Computed values

Compound; Space group; Case; Theory; Remark; Result; expt.
NaLi2AgSr2S4; Cm; -; r2SCAN; -; mean electron effective mass 0.30 m_e; -
SrPd2P4; I4/mmm; -; PET-OMat-S (machine-learned potential); -; lowest optical phonon at the zone centre (negative if imaginary) 79.62 cm⁻¹; -
Rh3Ni2; C2/m, #12; -; PBEsol+DMFT; -; "largest lasting moment of a d shell in the paramagnet 0.217 μB; largest instantaneous moment of a d shell 1.292 μB; mass enhancement of the quasiparticles 1.513"; -
Ge3S5Se; Cm, #8; -; r²SCAN+rVV10; -; lowest optical phonon at the zone centre (negative if imaginary) 74.99 cm⁻¹; -
Ca2Ta2O7; C2/m, #12; -; HSE03+SOC; -; volume 16 Å³/atom; Ca2Ta2O7 (Fd-3m): volume = 12.67 Å³/atom (diffraction)
Ir4As4TeSe3; R3, #146; -; vdW-DF3-opt1; doubtful: it includes the strain energy of another functional's geometry; formation energy -0.5 eV/atom; -
TaCuGaAl; Pmmm, #47; -; r2SCAN; -; volume 15 Å³/atom; -
Y6BiO12; R-3; -4.5% biaxial strain in the (11-20) plane; r2SCAN; -; volume 13 Å³/atom; -